{"formula": "CsPrS2", "sg": "R-3m", "case": "(10-11) facet", "xc": "r2SCAN+rVV10", "surface energy [J m⁻²]": 0.6}
{"formula": "TiGeVO6", "sg": "P42nm", "xc": "r2SCAN+U", "calculated direct band gap [eV]": 1.61}
{"formula": "AlTaO4", "sg": "I4_1md", "case": "temperature: 300, grain: 20", "xc": "DFT-HSE06", "lattice part of the thermal conductivity parallel to c at 300 K (Boltzmann transport theory, HSE06 hybrid DFT) [W m⁻¹ K⁻¹]": 10.37, "observed": "AlTaO4 (C2/m): thermal conductivity = 3.9 W/(m K) (polycrystal, 94.5% dense, 298 K, laser flash with DSC heat capacity)"}
{"formula": "InSb", "sg": "Pbam", "xc": "r2SCAN+rVV10", "modulus of rigidity [GPa]": 18, "modulus of elasticity in tension [GPa]": 45, "observed": "InSb (F-43m): shear modulus = 22.1 GPa (isotropic average of measured elastic constants); InSb (zincblende, F-43m): Young's modulus = 61.9 GPa (isotropic polycrystal average)"}
{"formula": "SrLa3Te4", "sg": "Pm-3m", "xc": "DFT-r2SCAN", "modulus of rigidity [GPa]": 27, "modulus of elasticity in tension [GPa]": 69}
{"formula": "Hf2Nb9Tc", "sg": "Pmma", "case": "(0 0 1) facet", "xc": "DFT-r2SCAN", "WF [eV]": 4.5}
{"formula": "Hf2MoTe2", "sg": "I4/mmm", "xc": "r2SCAN+rVV10", "magnetic moment [μ_B/atom]": 0.0}
{"formula": "ZnGeSe3", "sg": "C222", "xc": "r2SCAN+rVV10", "cell volume per atom [Å^3/atom]": 24}
{"formula": "Zn2PdV2O8", "sg": "P-1", "case": "temperature: 300", "xc": "Boltzmann equation in PET-MAD, on a structure that the potential relaxed and DFT didn't", "average phonon thermal conductivity at 300 K from Boltzmann transport with an ML potential [W m⁻¹ K⁻¹]": 5.64, "κL along the highest-κL direction (BTE, MLIP, 300 K) [W m⁻¹ K⁻¹]": 7.53, "lattice thermal conductivity along the least conductive direction at 300 K (BTE, machine-learned potential) [W m⁻¹ K⁻¹]": 3.65, "lattice thermal conductivity anisotropy ratio κ_max/κ_min at 300 K (BTE, machine-learned potential)": 2.06, "mean lattice contribution to the thermal conductivity at 300 K with all elements monoisotopic (Boltzmann equation, machine-learnt potential) [W m⁻¹ K⁻¹]": 5.69, "average phonon linewidth-to-frequency ratio at 300 K from the Boltzmann transport equation with a machine-learned interatomic potential [%]": 2.27}
{"formula": "Ta2Te3", "sg": "C2/m", "xc": "r2SCAN, from the Fermi surface", "direction-averaged plasma frequency [eV]": 1.75}
{"formula": "Hf2Ni2AlAs", "sg": "I-42d", "xc": "DFT-r2SCAN", "density [g/cm^3]": 9.56, "E_hull (compound itself excluded from the hull) [meV/atom]": 56, "cohesive energy per atom [eV atom⁻¹]": 5.51}
{"formula": "BaSr3Zn4Sn19", "sg": "R3m", "xc": "r2SCAN+rVV10", "r2SCAN phonon thermal conductivity in the a direction at 300 K from Boltzmann transport theory [W m⁻¹ K⁻¹]": 0.31, "b-axis lattice thermal conductivity at 300 K from the Boltzmann transport equation with r2SCAN [W m⁻¹ K⁻¹]": 0.31, "phonon thermal conductivity along the c axis at 300 K from r2SCAN Boltzmann transport calculations [W m⁻¹ K⁻¹]": 0.30, "phonon mean-free-path at a normalised accumulated thermal conductivity of 0.5 at 300 K (Peierls–Boltzmann equation, r²SCAN) [nm]": 4.1, "isotope-pure κph at T = 300 K, averaged over directions (BTE, r2SCAN) [W m⁻¹ K⁻¹]": 0.30, "Γ_4ph/Γ_total of heat-carrying phonons at 300 K (r2SCAN, BTE) [%]": 27.0}
{"formula": "Ca2AsS", "sg": "R-3m", "xc": "DFT-r2SCAN", "current spin polarization (I_maj − I_min)/(I_maj + I_min) [%]": 0.00, "ωp,min over all directions [eV]": 0.22, "maximum plasma frequency over all directions [eV]": 3.90, "resistivity scaling figure of merit ρ0 × λ [10⁻¹⁶ Ω m²]": 23.1, "minimum ρλ over the transport axes [10⁻¹⁶ Ω m²]": 15.5, "rms Fermi velocity [10⁵ m/s]": 4.26}
{"formula": "Li2MgSiTe4", "sg": "I-4", "xc": "DFT-r2SCAN", "electronic dielectric constant": 5.49, "min ω_opt(Γ) [cm-1]": 47, "highest Γ-point phonon frequency including LO–TO splitting [cm-1]": 368}
{"formula": "MgAl2SiP4", "sg": "Cm", "xc": "QSGW with the vertex", "bandgap Eg (QSGW + vertex) [eV]": 2.87, "smallest direct gap in vertex-corrected quasiparticle self-consistent GW [eV]": 3.07}
{"formula": "Mg2HfB6", "sg": "P6/mmm", "xc": "DFT-r2SCAN", "electron-phonon resistivity at 300 K [uOhm cm]": 14}
{"formula": "LaBi2", "sg": "P2_1/c", "xc": "r2SCAN+rVV10", "magnetic moment [μ_B/atom]": 0.0}
{"formula": "Si2Te", "sg": "Cmcm", "xc": "r2SCAN+rVV10", "formation enthalpy [eV atom⁻¹]": 0.0}
{"formula": "LiMgTi4N6", "sg": "Pmmm", "xc": "DFT-r2SCAN", "density [g/cm^3]": 4.51, "E_hull (compound itself excluded from the hull) [meV/atom]": 12, "cohesive energy per atom [eV atom⁻¹]": 5.89, "electronic DOS g(EF) [per eV per atom]": 0.17}
{"formula": "RbIr2B2", "sg": "I4/mmm", "xc": "DFT-r2SCAN", "minimum plasma energy over polarizations [eV]": 0.75, "plasma frequency anisotropy ωp,mid/ωp,max along the principal axes": 1, "solar absorptance αs (flat surface) [%]": 68, "luminous transmittance in daylight (10 nm film) [%]": 51, "quasi-static Q_LSPR (−ε1/ε2) at 633 nm": 0.00, "reflectivity at 633 nm [%]": 29}
{"formula": "Cu11Zn3GeS15", "sg": "Cm", "xc": "DFT-r2SCAN", "cell volume per atom [Å^3/atom]": 18}
{"formula": "ilmenite CdSnO3", "sg": "R-3", "case": "wavelength: 355, thickness: 2000, diameter: 80, bias: 5, gap: HSE06, bands: semilocal, shift: -0.7", "xc": "HSE06, with r2SCAN's spin-orbit correction and a shift set by hand", "remark": "with an input set by hand", "calculated photodiode band gap [eV]": 2.26}
{"formula": "HgBe5Pd2Te8", "sg": "P-4m2", "case": "temperature: 300, mass of: Hg, mass: 9.0", "xc": "Boltzmann equation in PET-MAD, on a structure that the potential relaxed and DFT didn't, with Hg's mass set to 9", "relative coherence contribution to the lattice thermal conductivity at 300 K (BTE, machine-learned potential, mass of one element modified) [%]": 1.90, "Γ_4ph/Γ_total of heat-carrying modes (300 K, MLIP-based BTE, modified mass for one element) [%]": 9.5, "mean free path Λ50 at which the normalized cumulative κ_lat reaches 0.5 (BTE with an ML potential, one element's mass modified, T = 300 K) [nm]": 33.0, "κL along a at 300 K (MLIP + BTE, one element's mass changed) [W m⁻¹ K⁻¹]": 9.39, "b-axis lattice thermal conductivity κ_lat at 300 K with mass substitution on one element (machine-learned interatomic potential, phonon BTE) [W m⁻¹ K⁻¹]": 9.39, "phonon thermal conductivity in the c direction at 300 K from the Boltzmann transport equation using a machine-learned interatomic potential, with one element's mass altered [W m⁻¹ K⁻¹]": 1.59}
{"formula": "Sm3Os", "sg": "Pnma", "xc": "DFT-r2SCAN", "remark": "4f levels left out", "calculated energy band gap [eV]": 0.0}